DFT results

Formula & Symmetry & System & Functional & Result & experiment \\
\hline
AgP2BiSe6 & - & sheet & DFT (PBE) & lattice constant a 6.747 Å; mean distance to the nearest neighbour 2.348 Å; height between the outermost atoms 3.585 Å; shortest distance from Se to its first shell of neighbours 2.208 Å; longest distance from Se to its first shell of neighbours 2.220 Å & - \\
Gd$_{3}$ReO$_{7}$ & Cmcm & - & PBE+U & lattice constant a 10.75 Å; lattice constant b 7.520 Å; lattice constant c 7.521 Å & a = 10.593, b = 7.396, c = 7.453 Å (diffraction, on the paper's own axes) \\
Hf$_{2}$TiVN$_{4}$ & Cmmm & - & DFT (PBEsol) & lattice constant a 6.152 Å; lattice constant b 8.695 Å; lattice constant c 3.085 Å; density 10.30 g/cm³; mean distance to the nearest neighbour 2.171 Å; shortest distance from Hf to its first shell of neighbours 2.174 Å & - \\
Sn$_{3}$SSe$_{5}$ & - & 2D sheet & r2SCAN meta-GGA & lattice constant a 3.810 Å; lattice constant b 19.77 Å; mean distance to the nearest neighbour 2.670 Å; height between the outermost atoms 3.192 Å; shortest distance from Sn to its first shell of neighbours 2.589 Å; longest distance from Sn to its first shell of neighbours 2.729 Å & - \\
YSc$_{4}$N$_{5}$ & R$\bar{3}$m & (0001) biaxial strain, ε = -3% & DFT (PBEsol) & lattice constant a 3.122 Å; lattice constant c 39.99 Å; density 4.999 g/cm³; mean distance to the nearest neighbour 2.232 Å; shortest distance from N to its first shell of neighbours 2.220 Å; longest distance from N to its first shell of neighbours 2.328 Å & - \\
TmNiPb & Pnma & - & DFT (PBE) & lattice constant a 7.079 Å; lattice constant b 4.517 Å; lattice constant c 7.796 Å & - \\
alpha-gallium oxide & - & +2.4% [0001] uniaxial strain & DFT (PBE) & lattice constant a 5.040 Å; lattice constant c 13.97 Å; density 6.077 g/cm³; mean distance to the nearest neighbour 1.960 Å; shortest distance from Ga to its first shell of neighbours 1.960 Å; longest distance from Ga to its first shell of neighbours 2.118 Å & unstrained Ga2O3 (corundum, R-3c): a = 4.982, c = 13.439 Å; unstrained Ga2O3 (α, R-3c): density = 6.48 g/cm³ (293 K) \\
WGeSi & P4mm & - & DFT (PBEsol) & lattice constant a 3.254 Å; lattice constant c 16.03 Å; density 11.14 g/cm³; mean distance to the nearest neighbour 2.617 Å & - \\